[CHGNet 0.3.0 (machine-learned potential)] GeSiO4 (Pc): volume = 15.6 Å³ per atom
[CHGNet 0.3.0 (machine-learned potential)] strontium zirconate (SrZrO₃) (#99): volume = 14.9 Å³ per atom [measured: SrZrO3 (Pnma): volume = 13.79 Å³/atom (diffraction)]
[PBEsol] Cd2SeSO6 (Pm): volume = 13.1 Å³ per atom
[PET-OMat-S (machine-learned potential)] Bi₃Hf₂Ba₂Br₃ (#187): volume = 34.1 Å³ per atom
[r2SCAN] Hf6CN5 (P-3m1), -1% uniaxial strain along [1-100]: volume = 11.6 Å³ per atom
[PBE+D3(BJ)] PtSn₂S₄Se₂ (#156), under an applied pressure of 4 GPa: volume = 19.8 Å³ per atom
[r2SCAN] titanium nitride (TiN): volume = 9.5 Å³ per atom [measured: volume = 9.49 Å³/atom (diffraction)]
[r2SCAN] niningerite (magnesium sulfide): volume = 17.5 Å³ per atom [measured: volume = 17.61 Å³/atom (diffraction)]
[LDA] Cd₂GeZnO₄ (#38), under an applied pressure of 6 GPa: volume = 11.5 Å³ per atom
[LDA] TiPbS₃ (#160): volume = 20.3 Å³ per atom
[PBE] Ge3Si3N8 (Pm): volume = 11.6 Å³ per atom
[PBE] AlAuAsBr (#160): volume = 26.9 Å³ per atom